Computed values

At the HSE06@PBE level, a 2D sheet of arsenic(III) telluride (space group No. 12) (thickness 1 layer) shows a calculated smallest direct gap of 1.228 eV. Measurements on bulk As2Te3 (C2/m) find a band gap of 1.0 eV (298 K).

According to HSE06, FeSi-type osmium monosilicide has a calculated band gap of 1.15 eV. As measured, OsSi (P213) has a band gap of 0.34 eV (cubic).

According to PBE, a neutral Cu interstitial in HfZrSe4 (space group P-3m1) (24-atom cell, from the pure elements) (remark: doubtful: it includes the strain energy of another functional's geometry) has a defect formation energy of 0.50 eV.

According to LDA, CGeSi6 (space group No. 8) has a density of states within about 0.4 eV of the Fermi level of 0.103 states/eV per atom and an energy of mixing from GeSi3 and CSi3 in the Cm structure of 126.8 meV/atom.

According to r²SCAN, AgTh2 (space group No. 140) has a density of states within about 0.2 eV of the Fermi level of 1.178 states/eV per atom.

At the r²SCAN level, the (100) surface of IrNiGaBi (space group Pmn21) (7.8 Å film) shows a density of states within about 0.2 eV of the Fermi level of 0.505 states/eV per atom.

According to PBEsol, a (001) film of Ru2Al3 (about 7 Å thick, with Cu for the outermost Al) has a work function of 4.82 eV.

At the PBE level, the (110) surface plane of CoFeNi (space group No. 107) (t_film = 8.7 Å) (remark: doubtful: it includes the strain energy of another functional's geometry) shows a surface energy of 2.56 J/m².

According to LDA, Ga3P2As (space group I-4m2) has a calculated smallest direct gap of 1.304 eV.

At the AM05 level, the (110) surface plane of cobalt monogermanide (space group No. 221) (t_film = 8.2 Å) shows a work function of 4.46 eV.

According to PBE+D3, cubic tripotassium bismuthide has a volume of 39.9 Å³ per atom. As measured, K3Bi (P63/mmc) has a volume of 45.17 Å³/atom (diffraction).

At the PBEsol level, the (110) surface plane of HfS4Sn (space group No. 74) (t_film = 10.4 Å) (remark: doubtful: it includes the strain energy of another functional's geometry) shows a surface energy of 0.42 J/m².

At the PBE level, the (110) surface of TiCoNiAl (space group P4mm) (8.4 Å film) shows a density of states within about 0.2 eV of the Fermi level of 0.773 states/eV per atom.

According to r2SCAN+rVV10, the (100) surface plane of In2STe (space group No. 31) (t_film = 6.3 Å) (remark: doubtful: it includes the strain energy of another functional's geometry) has a surface energy of 0.62 J/m².

According to PBEsol, a neutral Zr interstitial in ZrTiSi2 (space group Pmn21) (32-atom cell) has a density of states within about 0.4 eV of the Fermi level of 0.395 states/eV per atom.

At the LDA level, the (100) surface plane of Hf3N4Zr (space group No. 44) (t_film = 7.8 Å) shows a surface energy of 3.11 J/m².

At the PET-MAD-S 1.6 (machine-learned potential) level, the (11-20) surface plane of AsClNaTi (space group No. 160) (t_film = 7.0 Å) shows a surface energy of 0.27 J/m².

According to BLYP, the (110) surface plane of antifluorite dilithium sulfide (t_film = 6.0 Å) has an ionization potential of 5.09 eV.

At the HSE06 level, the (001) surface plane of silicon(IV) sulfide (space group No. 205) (t_film = 11.4 Å) (remark: doubtful: the cells may differ in a second way, such as a distortion that only some of them made, so their differences needn't come from the stated change) shows a calculated band gap of 2.93 eV.

According to PBEsol, the (11-20) surface plane of CSi3 (space group No. 160) (t_film = 9.9 Å) has a mean distance to the nearest neighbour of 2.000 Å, a distance between the film's outermost nuclei of 9.916 Å and a shortest distance between two atoms of 1.830 Å.

At the MACE-MPA-0 (machine-learned potential) level, the (001) surface plane of aluminum orthotantalate (space group No. 12) (t_film = 12.4 Å) shows a surface energy of 0.77 J/m².

At the RPBE level, titanium(II) selenide (space group No. 62) (remark: doubtful: the cells may differ in a second way, such as a distortion that only some of them made, so their differences needn't come from the stated change) shows a density of states within about 0.2 eV of the Fermi level of 0.540 states/eV per atom.

According to BLYP, the (100) surface plane of BiKMg (space group No. 129) (t_film = 12.2 Å) has an ionization potential of 2.93 eV.

At the PBEsol level, SiO2 (space group P6322) shows a lattice constant a of 5.077 Å and a lattice constant c of 8.602 Å. When SiO2 (P6322) is measured, a = 5.01 Å (β-tridymite (intermediate)).